Calculated properties

| Compound | Symmetry | Case | Functional | Remark | Result | expt. |
|---|---|---|---|---|---|---|
| HfCoAl | P-62m | (10-10) surface, 11.8 Å film | DFT (LDA) | - | mean density of states in a window of roughly ±0.2 eV centred on EF 0.854 states/eV per atom | - |
| AgCu5Zn4 | P4/mmm | (110) surface, 4.2 Å film | r²SCAN+rVV10 | - | calculated bandgap 0.0 eV | - |
| hexagonal ZnTe | P6422 | Sn at the Zn position, substituted fraction x = 1/12 | DFT-PBEsol | - | ΔE_sub 0.8 eV | - |
| orthorhombic TiMo3Se8 | Pmm2 | P at the Se position (site 3 of 4), substituted fraction x = 1/16 | r²SCAN+rVV10 | - | a-axis lattice constant 3.342 Å; b 12.76 Å; c lattice constant 5.826 Å; average of the 3 shortest interatomic distances from the doping site 2.395 Å; atomic volume change ΔΩ/Ω0 -0.947 % | - |
| trigonal BaMgZn2Ga2(11-20) surface | P-3m1 | 8.8 Å slab | DFT-HSE06 | - | calculated bandgap 0.0 eV | - |
| vacancy-ordered double perovskite Rb2PdBr6 | Fm-3m | - | DFT-HSE06 | - | volume per atom 33 A^3/atom | volume = 27.94 Å³/atom (diffraction) |
| tetragonal Pr2Pt2In(100) surface | P4/mbm | 7.7 Å slab | PET-OMat-S (machine-learned potential) | - | E_surf 1.1 J m⁻² | - |
| chalcopyrite AgGaS2(110) surface | - | 4.0 Å slab | DFT (LDA) | doubtful: it includes the strain energy of another functional's geometry | E_surf 0.5 J m⁻² | - |
| CsLaTe2 | R-3m | - | PET-OMat-S+D3(BJ) (machine-learned potential) | - | Voigt–Reuss–Hill shear modulus 14.13 GPa; E_VRH 35.95 GPa; elastic constant C11 44.77 GPa; elastic constant C12 13.33 GPa; elastic constant C13 19.11 GPa; elastic constant C33 43.76 GPa | - |
| hexagonal Co5Ni | P-62m | neutral Ni vacancy, 36-site supercell | DFT-r2SCAN | - | mean density of states in a window of roughly ±0.4 eV centred on EF 0.807 states/eV per atom; spin polarization around the Fermi energy -66.88 %; net magnetic moment of the simulation cell (spin only) 54.72 μ_B; maximum local spin moment 1.807 μ_B | - |
| delafossite CuGaO2 | R-3m | Ag at the Cu position, dopant: Ag, 25% | DFT-HSE06 | - | calculated width of the largest electronic gap close to EF 2.268 eV; calculated energy gap between occupied and unoccupied states 2.268 eV | undoped CuGaO2 (R-3m): band gap = 2.55 eV (powder, optical absorption) |
| FeCo2Si2 | Pmma | - | PBEsol+DMFT | - | calculated bandgap 0.0 eV | - |
| trigonal Mg3Y3Rh2Zn | P31m | neutral O interstitial, 27-site supercell | AM05 | - | mean density of states in a window of roughly ±0.4 eV centred on EF 0.603 states/eV per atom | - |
| cubic NiBiSe | P213 | neutral Se-on-Bi antisite, 24-atom host supercell, chemical potentials taken from the elemental phases | DFT-r2SCAN | - | ΔEf 0.2 eV | - |
| monoclinic Ca3Zn2Si4 | C2/m | - | DFT (LDA) | - | mean density of states in a window of roughly ±0.2 eV centred on EF 0.314 states/eV per atom | - |
| Fe4Cu3CdO12 | Im-3 | neutral Fe vacancy, 40-atom cell | r²SCAN+rVV10 | - | mean density of states in a window of roughly ±0.4 eV centred on EF 0.239 states/eV per atom; spin polarization around the Fermi energy -39.54 %; net magnetic moment of the simulation cell (spin only) 22.19 μ_B; maximum local spin moment 3.836 μ_B | - |
| monoclinic SnTeS4 | P2/m | sheet, 4-layer slab | rVV10 | - | valence band maximum below the vacuum level 6.2 eV | - |
| Heusler MgNi2In | Fm-3m | (110) surface, 4.3 Å film | DFT-PBEsol | - | work function φ 3.9 eV | - |
| GaAlAs2 | P3m1 | neutral As vacancy (site 5 of 6), 48-atom cell, from the pure elements | DFT-PBEsol | doubtful | ΔEf 3.7 eV | - |
| tetragonal Ni2GeO4 | I41/amd | Bi at the Ge position, substituted fraction x = 1/4 | SOGGA | - | net magnetic moment of the simulation cell (spin only) 15.01 μ_B; maximum local spin moment 1.496 μ_B | - |
| monoclinic VPtSe4 | C2/m | - | BEEF-vdW | - | maximum local spin moment 1.184 μ_B | - |
| ZrO2 | C2/m | - | DFT (LDA) | doubtful: it includes the strain energy of another functional's geometry | E_form -3.7 eV/atom | ZrO2 (α, monoclinic, P21/c): formation enthalpy = -263.04 kcal/mol (single crystal, 298.15 K) |
| L12 CrPt3 | Pm-3m | Co at the Cr position, substituted fraction x = 1/8 | DFT-HSE06 | doubtful | net magnetic moment of the simulation cell (spin only) 26.39 μ_B | - |
| cubic NaLi2Sb(110) surface | Fm-3m | 12.0 Å slab | DFT-HSE06 | - | valence band maximum below the vacuum level 4.0 eV | - |